Simulation summary

Formula, Space group, System, lab value, Theory, Remark, Result
tetragonal nickel monoaluminide, P4/mmm, using the TiAl cell parameters, "NiAl (Pm-3m): shear modulus 70 GPa (single crystal, aggregate average of measured single-crystal constants); unstrained NiAl (Pm-3m): Young's modulus 188 GPa (polycrystal, 298 K)", PET-OMat-S (machine-learned potential), -, shear modulus (Hill average) 21.86 GPa; Young's modulus (Hill average) 54.31 GPa; elastic constant C11 126.6 GPa; elastic constant C12 2.16 GPa; elastic constant C13 3.68 GPa; elastic constant C33 61.02 GPa
tetragonal ordered Ba0.5Ca0.5TiO3, P4/mmm, ε_biax = -0.75% in the (001) plane, -, GGA-PBE, -, calculated band gap 1.82 eV
Cs2AgGaF6, Fm-3m, -, -, HSE06, -, calculated band gap 4.73 eV
gamma-GaSe, R3m, -, GaSe (P-6m2): bulk modulus 35.5 GPa (synchrotron X-ray diffraction in a diamond anvil cell), PET-OMAD-S+D3(BJ) (machine-learned potential), -, bulk modulus 39 GPa
rhombohedral Ta5Al2C3, R-3m, P = 4 GPa, -, GGA-PBE, -, lattice constant a 3.082 Å; lattice constant c 49.54 Å; density 12.16 g/cm³; mean distance to the nearest neighbour 2.314 Å; shortest distance from C to its first shell of neighbours 2.173 Å; longest distance from C to its first shell of neighbours 2.212 Å
monoclinic LiFeS2O8, C2/m, ε_biax = +1.5% in the (100) plane, "unstrained LiFeS2O8 (P21/c): ordered moment 4.33 μB (for Fe, 1.85 K, neutron powder diffraction)", GGA-PBEsol, -, "largest spin moment on one atom 3.784 μB; energy relative to the unstrained cell 1.343 meV/atom; mean in-plane stress, positive in tension 1.293 GPa"
cubic K2CuSbCl6, Fm-3m, using the K2CuSbBr6 cell parameters, -, r²SCAN, -, mean distance to the nearest neighbour 2.910 Å; mean distance from the Cl site to its 2 nearest neighbours 2.704 Å
hexagonal Na6SbBi, P-6m2, -1% axial strain in the [0001] direction, -, LDA, without LO-TO splitting, top optical phonon 211 cm⁻¹
monoclinic ordered TaMoS2.5Te1.5, Cm, -, -, LDA, doubtful, density of states within about 0.4 eV of the Fermi level 0.456 states/eV per atom
hexagonal palladium antimonide, P63/mmc, initially wurtzite, -, PET-OMat-S (machine-learned potential), -, volume 25.2 Å³ per atom
zincblende scandium nitride, -, -, ScN (Fm-3m): volume 10.94 Å³/atom (diffraction), GGA-PBEsol, -, volume 14.2 Å³ per atom
YAl3O6, R3, -, -, LDA, -, mean electron mass 0.46 electron masses
AgInSeS, I212121, -1% biaxial strain in the (010) plane, -, GGA-PBE, -, lattice constant a 5.931 Å; lattice constant b 6.189 Å; lattice constant c 11.68 Å; density 5.168 g/cm³; mean distance to the nearest neighbour 2.557 Å; shortest distance from S to its first shell of neighbours 2.525 Å
orthorhombic PdAg3, Cmmm, -, -, GGA-PBE, -, density of states within about 0.2 eV of the Fermi level 0.318 states/eV per atom
tetragonal CdPbSe2, P4/mmm, P = 4 GPa, -, GGA-PBE, -, density of states within about 0.2 eV of the Fermi level 0.157 states/eV per atom; mean Fermi velocity 6.701 10⁵ m/s
hexagonal HfMoN2, P-6m2, sheared by +1.5% between the [11-20] and [1-100] axes, -, GGA-PBE, -, density of states within about 0.2 eV of the Fermi level 0.423 states/eV per atom; mean Fermi velocity 4.909 10⁵ m/s